DFT results

formula, space group, system, functional, remark, volume per atom [Å³/atom], expt.
B2 PdCu, Pm-3m, -1% uniaxial strain along [110], DFT-r2SCAN, -, 13.2, unstrained PdCu (Pm-3m): volume 13.34 Å³/atom (diffraction)
ordered Cd0.5Zn0.5O, I41/amd, -, DFT-r2SCAN, -, 11.6, -
NbW3, Pm-3m, -, DFT-PBE, -, 17.0, -
antifluorite Be2C, -, -1.6% (001) biaxial strain, PET-OMAD-S (machine-learned potential), -, 6.5, unstrained Be2C (Fm-3m): volume 6.77 Å³/atom (diffraction)
Mg2N2Sr, P-3m1, +0.8% (0001) biaxial strain, DFT-PBEsol, -, 14.4, -
VNbCN, P3m1, -, DFT-PBE, -, 10.0, -
wurtzite AlN, P63mc, -0.5% biaxial strain in the (0001) plane, PBE+D4, -, 10.3, unstrained AlN (P63mc): volume 10.43 Å³/atom (diffraction)
HfSiTi, F-43m, -, PET-OMat-S (machine-learned potential), -, 20.7, -
breithauptite (NiSb), P63/mmc, -3% uniaxial strain along [0001], DFT (LDA), -, 16.1, unstrained NiSb (P63/mmc): volume 17.22 Å³/atom (diffraction)
SnTa3, Pm-3n, -, DFT-PBEsol, -, 18.2, volume 18.36 Å³/atom (diffraction)
InN, F-43m, -, GFN1-xTB (tight binding), -, 17.4, InN (P63mc): volume 15.39 Å³/atom (diffraction)
B1 CaTe, -, at p = 1 GPa, DFT (LDA), -, 29.6, CaTe (Fm-3m) at ambient pressure: volume 31.93 Å³/atom (diffraction)
SnN3, R-3m, -, RPBE, -, 11.8, -
ordered Sc0.5Al0.5N, P4/mmm, "ε_[110] = -1.5%, uniaxial", CHGNet 0.3.0 (machine-learned potential), -, 10.1, -
Ag2S, Pn-3m, -, DFT-r2SCAN, doubtful, 26.0, Ag2S (P21/c): volume 18.93 Å³/atom (diffraction)
C2MoSi, R3m, -, r²SCAN+SOC, -, 11.6, -
AuGeSc, P63mc, at p = 5 GPa, DFT-r2SCAN, -, 17.9, AuGeSc (P63mc) at ambient pressure: volume 18.34 Å³/atom (diffraction)
SnGe, F-43m, -0.8% biaxial strain in the (001) plane, MACE-MPA-0 (machine-learned potential), -, 28.3, -
graphite (C), P63/mmc, -1.2% (0001) biaxial strain, DFT (LDA), -, 8.3, unstrained C (P63/mmc): volume 8.82 Å³/atom (diffraction)
TiP-type AsZr, -, +1.2% (0001) biaxial strain, DFT-PBEsol, -, 20.1, unstrained AsZr (P63/mmc): volume 20.16 Å³/atom (diffraction)
Sr3NBi, Pm-3m, -, DFT-PBEsol, -, 27.8, -
AgCl6Cs2Sb double perovskite, -, at p = 6 GPa, DFT-PBE, -, 27.4, "AgCl6Cs2Sb (Fm-3m) at ambient pressure: volume 30.32 Å³/atom (213 K, diffraction)"
KO2Sc, R-3m, -, vdW-DF-C09, -, 13.4, -
fcc Al, -, at p = 3 GPa, DFT-PBEsol, -, 15.6, Al (Fm-3m) at ambient pressure: volume 16.60 Å³/atom (diffraction)